First-principles data

crystal	symmetry	system	functional	remark	result	observed
parallel-oriented BN bilayer during a lateral shift of its top layer from Ab Bc to Ab Ca stacking	-	+4% equibiaxial strain, bottom-up stacking notation, uppercase anions	LDA	not checked against measurements; the LDA lacks long-range dispersion	binding energy between the layers 10.37 meV/Å²	-
gaseous HfCl3(SMe2)	-	name: trichloro(dimethyl sulfide)hafnium	ωB97M-V//ωB97X-D3(BJ)	not checked against measurements; a ground state's spin is unsure	adiabatic electron affinity (EA_a) 0.73 eV	-
the Ni adatom on Si-terminated MnP-type NiSi(101)	-	top atoms shifted to the lowest form found in the cut's own cell	RPBE	not checked against measurements; may depend on the cell's size; this form of the face wouldn't be stable in equilibrium	effective formation energy with chemical potentials set by the stoichiometric bulk crystal at 300 °C 0.11 eV	-
fcc Ir	-	helium diffusing interstitially, path: the lowest for long-range travel	r2SCAN	the same calculation in PBEsol missed its lab check	migration volume (positive if pressure raises the barrier) 0.7 Å^3; strain derivative of the migration barrier for biaxial strain in the (111) plane (tensile positive), minimum over orientations -139 meV/%; dE_m/dε for in-plane biaxial strain, (111) plane (ε > 0 in tension, max. over orientations) 93 meV/%; minimum strain derivative of the migration barrier over orientations, uniaxial stress along [100] (tensile strain positive) -17 meV/%; max. dE_m/dε over orientations (uniaxial stress ∥ [100], tensile ε > 0) 14 meV/%	-
bare W(110)	-	reaction C2F3O* → CF3* + CO* at a full inhibitor layer of CF3COOH (bound by CF3COOH → C2OF3* + O* + ½ H2; 3.4 per nm²), 1.48 nm² cell	r2SCAN+rVV10	-	Bader net atomic charge of the reacting W at the saddle point 0.68 e	-
scission of surface-bound O2 to 2 surface-bound O atoms on the N/Ti termination of TiN(100)	-	-	harmonic transition-state theory on RPBE//rev-vdW-DF2	no saddle was found on the path	log10(k1/s⁻¹), forward step, T = 200 °C 12.9; log10(k1/s⁻¹), forward step, T = 300 °C 13.0; log10(k1/s⁻¹), forward step, T = 400 °C 13.1; log10 of the site-normalized backward rate constant in s⁻¹ at unit coverages, 300 °C -18.0; log10 of the reactive sticking coefficient at 300 °C 0.0	-
hydroxylated monoclinic HfO2 (001) facet with 7.6 μ-OH groups per nm²	-	surface Hf atom (bonded to 6 O, and to Cl of the adsorbate; 1.1 Å below the adsorbate-free surface's top heavy atom) beside the adsorbed product of the step O-H* + TaCl5 → O-TaCl4* + HCl, coverage 0.95 × 10¹⁴ cm⁻²	r2SCAN ΔSCF on r2SCAN+rVV10 geometries	its lab check passed, but had no case like this; its calibration, in a metal, may not carry over; the product may have lower forms; less sure for a transition metal in a compound	binding energy Eb of the hafnium 4f7/2 level with respect to the vacuum level of the surface without adsorbates (calibrated to one measured line) 21.70 eV	-
Pca2₁ Hf0.5Zr0.5O2 with 6.25% Gd on cation sites, compensated by vacancies on 1.56% of O sites	-	film orientation (111), biaxial strain 0%, one Hf15Zr15Gd2O63 SQS, switching path: uniform, via Pbcm, oxygen through the cation planes	PBEsol	the same calculation in r2SCAN+rVV10 missed its lab check; real films switch at far lower fields	intrinsic coercive field from the maximum slope of the switching path, forward 17.7 MV/cm; intrinsic coercive field from the maximum slope of the switching path, backward 16.8 MV/cm	-
gaseous SiCl2(NMe2)2	-	name: dichlorobis(dimethylamino)silane	ωB97X-D3(BJ)	-	Hirshfeld partial charge on silicon 0.41 e; Hirshfeld charge per Cl atom -0.14 e; net charge on each dimethylamido ligand from Hirshfeld population analysis -0.07 e	-
cubic intermetallic HfIr3	Pm-3m, #221	-	RPBE	-	a-axis lattice constant 3.988 Å	a = 3.933 Å
amorphous InGaZnO4	-	O atom (bonded to 1 In, 1 Ga and 1 Zn; 2.70 Å from the defect) at an O vacancy holding one H (charge +1; as H on metal; the missing O was bonded to 1 In, 2 Ga and 1 Zn; nearest metals Ga at 1.8 Å, Zn at 2.1 Å, In at 2.3 Å, Ga at 2.3 Å and Ga at 3.4 Å)	HSE06 on r2SCAN geometries	such values missed their lab check; a learned potential made the glass; the sign means little, as η is near 1	nuclear quadrupole coupling constant C_Q of ¹⁷O 4.31 MHz	-
a-Si3N4 with an areal density of 4.3 per nm² for NH2 and 4.3 per nm² for NH	-	reaction N-H* + MoO2Cl2 → N-MoO2Cl* + HCl at a full inhibitor layer of HCOOH (bound by HCOOH + NH2* → CHO2* + NH3; 4.3 per nm²), 10 Pa gas pressure, 1.16 nm² cell	transition-state theory on HSE06-D3(BJ)//r2SCAN+rVV10	not checked against measurements; an unconfirmed saddle; its edge-sharing tetrahedra may be unusually reactive; one patch of a glass that a learned potential made; the separated products may be too high; the slab has a lower form; with estimated vibrations	log10 of net reaction events per site per second at 250 °C, disregarding competing reactions -2.0; log10 of net reaction events per site per second at 400 °C, disregarding competing reactions -1.6; log10 of net reaction events per site per second at 550 °C, disregarding competing reactions -1.3	-
Be-Zr co-doped wurtzite AlN with 4.17% Be and 4.17% Zr on the cation sites	-	stress-free, Al44Be2Zr2N48 SQS supercell, one configuration, monodomain	LDA	the same calculation in r2SCAN+rVV10 missed its lab check	piezo coefficient d33 7.5 pm/V; piezo coefficient d31 -3.0 pm/V; piezo coefficient d15 -3.2 pm/V; clamped-film piezoelectric coefficient d33,f along c 5.40 pm/V	-
aqueous half-reaction [Ti(OH)(H2O)5]³⁺ + H⁺ + e⁻ ⇌ [Ti(H2O)6]³⁺	-	-	PBE0-D3(BJ)/SMD//B3LYP-D4 with no outer waters	the same calculation in ωB97M-V/SMD missed its lab check; the method's mean absolute error on like measurements is 0.38 V	standard redox potential (vs. SHE) 0.88 V	-
pristine RuAl(110)	-	Si atom (in Cl2Si; bonded to 2 Cl, and to 2 Ru of the surface) of reacted Si2Cl6 (split into Cl3Si2 (on Ru) and 3 × Cl (on Al and Ru)), coverage 1.00 × 10¹⁴ cm⁻²	RPBE ΔSCF on r2SCAN+rVV10 geometries	its lab check passed, but had no case like this; other products may be lower	Si 2p3/2 core-electron binding energy (CEBE) from EF on a scale anchored to one measured line 100.67 eV	-
cubic Mo	Im-3m, #229	Mg on Mo's site at the top of the slip by 1/2[1-11] on (110)	r2SCAN	not checked against measurements	segregation energy at the site closest to the fault plane (negative = bound) -0.406 eV; change in fault energy per 1% of sites, estimated for a dilute random solid solution -13.1 mJ/m²	-